{"compound": "K2OsMoO6", "space_group": "P4/mmm", "method": "DFT (PBE)", "elastic modulus C33 [GPa]": 398.2, "elastic modulus C44 [GPa]": 92.70, "Poisson's ratio (Voigt–Reuss–Hill average)": 0.256, "polycrystalline longitudinal sound velocity [km/s]": 7.313, "polycrystalline shear wave velocity [km/s]": 4.190, "Debye temperature from elastic constants [K]": 602.7}
{"compound": "Al4AsPSb2", "space_group": "Pm", "method": "GW (G0W0@PBE)", "calculated VBM–CBM gap [eV]": 1.28}
{"compound": "AgCuIn2", "space_group": "Pmm2", "method": "PET-MAD-S 1.6 (machine-learned potential)", "remark": "without LO-TO splitting", "highest optical phonon frequency at Γ [1/cm]": 173}
{"compound": "La2Cu2ZnSn", "space_group": "Pc", "method": "PET-OMat-S (machine-learned potential)", "atomic volume [A^3/atom]": 23.2}
{"compound": "Si2CGe", "space_group": "Pmn21", "system": "ε_biax = +1.5% in the (001) plane", "method": "DFT (PBE)", "average DOS within approximately ±0.2 eV of the Fermi level [states/eV per atom]": 0.181}
{"compound": "AlBP2", "space_group": "P3m1", "method": "DFT (r2SCAN)", "remark": "doubtful: the result may have an error that comes from the set-up or the analysis", "average distance from the P site to its first coordination shell [Å]": 2.162}
{"compound": "wurtzite ZnO", "space_group": "P63mc", "method": "rigid-ion Morse (force field)", "atomic volume [A^3/atom]": 11.6, "measured": "volume = 11.90 Å³/atom (298 K, diffraction)"}
{"compound": "WMoAl10", "space_group": "P312", "system": "at 12 GPa", "method": "DFT (PBE)", "average DOS within approximately ±0.4 eV of the Fermi level [states/eV per atom]": 0.167}
{"compound": "Ga2AlAs3", "space_group": "I-4m2", "system": "fixed In2AlAs3 cell", "method": "PET-OMAD-S (machine-learned potential)", "bulk elastic modulus [GPa]": 34}
{"compound": "CrNbCN", "space_group": "R3m", "method": "vdW-DF", "total magnetic moment per atom [Bohr magnetons per atom]": 0.49}
{"compound": "Ti3PtSi4", "space_group": "Pm", "method": "vdW-DF", "average DOS within approximately ±0.2 eV of the Fermi level [states/eV per atom]": 0.622}
{"compound": "ordered HgSe0.2Te0.8", "space_group": "I4/mmm", "method": "rev-vdW-DF2", "calculated VBM–CBM gap [eV]": 0.00}